Computed values

Compound  Symmetry  System  Theory  Remark  Result  experiment
KCdBiCl6  P312, no. 149  neutral interstitial F (F_i), 27-atom cell, μi = μi(pure element)  mBEEF  doubtful: it includes the strain energy of another functional's geometry  energy of formation -0.74 eV  -
Rb4AuICl2  P2/m, no. 10  substitutional Te on the Cl site (TeCl) (site 2 of 2), 1/8 substitution  r2SCAN+D3(BJ)  -  net magnetic moment of the simulation cell (spin only) 1 Bohr magnetons; highest spin magnetic moment among all atomic sites 0.771 Bohr magnetons  -
ZrGe2N4  R3m  Ga substituting for Ge (3-fold site), 1 in 8  r²SCAN  -  unit-cell parameter a 6.054 Å; lattice parameter c 15.10 Å; mean distance between the dopant and its 3 nearest neighbours 1.941 Å; volume change per atom 0.178 %  -
La2GaTe  Cmcm, no. 63  (001) surface plane, 17.4 Å thick film  PBEsol  -  surface energy 0.92 J/m²  -
La3Y6In9Bi2Te16  P1, no. 1  dopant pair: middle  PBEsol  doubtful  defect–defect interaction energy (negative if attractive) 0.168 eV  -
Sr3RuO6  R-3, no. 148  neutral missing O atom (VO) (site 2 of 2), supercell of 40 atoms  r²SCAN  -  largest host-atom relaxation distance 0.208 Å  -
Fe5Ni6Si  C2/m, no. 12  neutral missing Fe atom (VFe) (next to 3 Fe, 8 Ni and 1 Si), supercell of 24 atoms  PBEsol  -  avg. 1NN radial relaxation around the defect (+ outward, − inward) -0.021 Å; largest host-atom relaxation distance 0.086 Å  -
CsRbAu2O2  Immm, no. 71  -  LDA  doubtful: it includes the strain energy of another functional's geometry  formation energy -0.95 eV per atom  -
NiBiTe  P3m1, no. 156  (11-20) surface plane, 16.0 Å thick film  r2SCAN+rVV10  -  density of electronic states g(E) within roughly 0.2 eV on either side of the Fermi level 0.434 states/eV per atom  -
RbAu2AsS4  I222  (010) surface, 11.8 Å film  PBEsol  -  surface energy 0.10 J/m²  -
LaPdGa  P-6m2, no. 187  -  r²SCAN  -  density of electronic states g(E) within roughly 0.4 eV on either side of the Fermi level 0.709 states/eV per atom  -
HfWO4  I41md, no. 109  (110) surface plane, 4.8 Å thick film  r²SCAN  -  calculated direct band gap 0.449 eV  -
AgBC4N4 (silver tetracyanoborate)  P-43m, no. 215  substitutional Ti on the Ag site (TiAg), 1/4 substitution  vdW-DF-cx  -  net magnetic moment of the simulation cell (spin only) 1 Bohr magnetons; highest spin magnetic moment among all atomic sites 0.712 Bohr magnetons  -
ZrSnS3Se  C2/m, no. 12  neutral S-on-Sn antisite defect (SSn) (next to 6 S), 24-atom cell, μi = μi(pure element)  PBEsol  -  energy of formation 2.38 eV  -
HfTi5V2N4  Pm, no. 6  -  r2SCAN+SOC  -  density of electronic states g(E) within roughly 0.4 eV on either side of the Fermi level 0.533 states/eV per atom  -
Nb48Te15Br  Pm-3, no. 200  -  r2SCAN+SOC  -  density of electronic states g(E) within roughly 0.4 eV on either side of the Fermi level 0.520 states/eV per atom  -
Sc2V2O7  C2/m, no. 12  (010) surface plane, 13.3 Å thick film  MACE-MPA-0 (machine-learned potential)  -  surface energy 1.17 J/m²  -
Ca3Cu3Ga6SnSi2  C2, no. 5  -  N12  doubtful: it includes the strain energy of another functional's geometry  formation energy -0.35 eV per atom  -
9R-barium metagermanate  R-3m, no. 166  -  SevenNet-0 (machine-learned potential)  -  cell volume per atom 13.7 Å³ per atom  -
NaCoNi2O6  C2/m, no. 12  substitutional N on the O site (NO) (site 1 of 2), 1/30 substitution  r²SCAN  -  calculated HOMO-LUMO energy gap ΔEHL 0.444 eV  -
Mg2GaGe  P21/m, no. 11  (010) surface plane, 7.9 Å thick film  PBEsol  -  surface energy 0.87 J/m²  -
Li2TlCl3  Immm  (010) surface, 10.2 Å film  r2SCAN+SOC  -  E_vac − E_VBM 6.91 eV  -
YHf2Ni9  C2/m, no. 12  neutral Hf-on-Ni antisite defect (HfNi) (site 3 of 3), supercell of 36 atoms  PBEsol  -  density of electronic states g(E) within roughly 0.4 eV on either side of the Fermi level 0.833 states/eV per atom  -
TiIrCoGe  I-4m2, no. 119  (100) surface plane, 7.7 Å thick film  r²SCAN  -  calculated VBM–CBM gap 0.00 eV  -
Sc3MnAl3Si2  P31m  neutral Sc vacancy, 27-atom cell, from the pure elements  GAM  not the ground state; doubtful: it includes the strain energy of another functional's geometry  energy of formation 4.18 eV  -
CeC2 (cerium dicarbide)  -  (110)-oriented film, ~10 Å thick, outermost Ce replaced by Sr  vdW-DF2  -  magnetization M 0.09 μB/atom  -
Zr3GeN2  P63/mmc, no. 194  neutral missing Ge atom (VGe), 36-atom cell, μi = μi(pure element)  PBEsol  doubtful  energy of formation 2.62 eV  -
SrCuSeF  P4/nmm, no. 129  (100) surface plane, 6.0 Å thick film  HSE06  -  calculated direct band gap 1.757 eV  SrCuSeF (P4/nmm): optical gap = 2.8 eV (at an unstated temperature, by optical transmission, on a film)
MgCu9Sn2  C2/m, no. 12  neutral Cu-on-Sn antisite defect (CuSn), 36-atom cell, μi = μi(pure element)  HSE06  doubtful: it includes the strain energy of another functional's geometry  energy of formation 0.26 eV  -
BaTiRhP2  I-4m2, no. 119  neutral Ti-on-Rh antisite defect (TiRh), 25-atom cell, μi = μi(pure element)  vdW-DF-C09  doubtful: it includes the strain energy of another functional's geometry  energy of formation -0.02 eV  -
CaPtAs  Pmc21, no. 26  (110) surface plane, 3.9 Å thick film  PBEsol  -  conduction band minimum below the vacuum level 2.39 eV  -
Zr4CoPt  P4/mcc, no. 124  (101) surface plane, 6.2 Å thick film  PBEsol  -  work function φ 3.75 eV  -